When tetragonal ordered In0.5Sc0.5N (#115) is calculated with PET-OMat-S (machine-learned potential), the elastic constant C44 is 57.18 GPa, the Poisson's ratio (Hill average) is 0.338, the longitudinal speed of sound in a polycrystal is 6.062 km/s, the transverse speed of sound in a polycrystal is 3.000 km/s and the elastic Debye temperature is 403.1 K.
When NaCl-type BaSe (at 3 GPa) is calculated with PBEsol, the elastic constant C44 is 13.82 GPa, the Poisson's ratio (Hill average) is 0.298, the longitudinal speed of sound in a polycrystal is 3.988 km/s, the transverse speed of sound in a polycrystal is 2.141 km/s and the elastic Debye temperature is 222.1 K.
When matlockite-type BaFCl (at 3 GPa) is calculated with PET-OMAD-S (machine-learned potential), the elastic constant C44 is 21.17 GPa, the Poisson's ratio (Hill average) is 0.337, the longitudinal speed of sound in a polycrystal is 4.253 km/s, the transverse speed of sound in a polycrystal is 2.110 km/s and the elastic Debye temperature is 253.9 K. As measured, BaFCl (P4/nmm) at ambient pressure has a C44 of 20.4 GPa (sound velocities).
When AlB2-type YB2 is calculated with PET-OMat-S (machine-learned potential), the elastic constant C44 is 163.5 GPa, the Poisson's ratio (Hill average) is 0.130, the longitudinal speed of sound in a polycrystal is 8.271 km/s, the transverse speed of sound in a polycrystal is 5.395 km/s and the elastic Debye temperature is 767.2 K.
When half-Heusler HfPtGe (#216) is calculated with LDA, the elastic constant C44 is 84.93 GPa, the Poisson's ratio (Hill average) is 0.328, the longitudinal speed of sound in a polycrystal is 4.463 km/s, the transverse speed of sound in a polycrystal is 2.260 km/s and the elastic Debye temperature is 284.5 K.
When trigonal GaAl2SbP2 (#156) is calculated with PET-OMat-S+D3(BJ) (machine-learned potential), the elastic constant C44 is 27.74 GPa, the Poisson's ratio (Hill average) is 0.294, the Vickers hardness (empirical estimate) is 4.912 GPa, the longitudinal speed of sound in a polycrystal is 5.478 km/s, the transverse speed of sound in a polycrystal is 2.959 km/s and the elastic Debye temperature is 346.3 K.
When trigonal InAl2P2Sb (#156) is calculated with PET-OMAD-S (machine-learned potential), the elastic constant C44 is 26.11 GPa, the Poisson's ratio (Hill average) is 0.316, the Vickers hardness (empirical estimate) is 4.078 GPa, the longitudinal speed of sound in a polycrystal is 5.004 km/s, the transverse speed of sound in a polycrystal is 2.597 km/s and the elastic Debye temperature is 298.5 K.
When trigonal ScAl2N3 (#156) is calculated with PET-OMAD-S (machine-learned potential), the elastic constant C44 is 48.95 GPa, the Poisson's ratio (Hill average) is 0.311, the longitudinal speed of sound in a polycrystal is 9.013 km/s, the transverse speed of sound in a polycrystal is 4.723 km/s and the elastic Debye temperature is 693.0 K.
When tetragonal ordered Hf0.5Zr0.5B (#123) is calculated with MACE-MPA-0 (machine-learned potential), the elastic constant C44 is 51.04 GPa, the Poisson's ratio (Hill average) is 0.280, the longitudinal speed of sound in a polycrystal is 5.650 km/s, the transverse speed of sound in a polycrystal is 3.124 km/s and the elastic Debye temperature is 424.2 K.
When pyrite-type RuS2 (#205) is calculated with PBEsol, the elastic constant C44 is 104.3 GPa, the Poisson's ratio (Hill average) is 0.226, the longitudinal speed of sound in a polycrystal is 7.693 km/s, the transverse speed of sound in a polycrystal is 4.579 km/s and the elastic Debye temperature is 619.2 K.
We ran PET-OMAD-S (machine-learned potential) on rhombohedral ordered Ge0.25Si0.75 (#160) and found that its elastic constant C44 is 42.75 GPa, its Poisson's ratio (Hill average) is 0.256, its Vickers hardness (empirical estimate) is 7.248 GPa, its longitudinal speed of sound in a polycrystal is 6.800 km/s, its transverse speed of sound in a polycrystal is 3.896 km/s and its elastic Debye temperature is 470.1 K.
We ran PET-OMAD-S (machine-learned potential) on tetragonal Hf2Cd (#139) and found that its elastic constant C44 is 59.94 GPa, its Poisson's ratio (Hill average) is 0.290, its longitudinal speed of sound in a polycrystal is 3.327 km/s, its transverse speed of sound in a polycrystal is 1.808 km/s and its elastic Debye temperature is 217.9 K.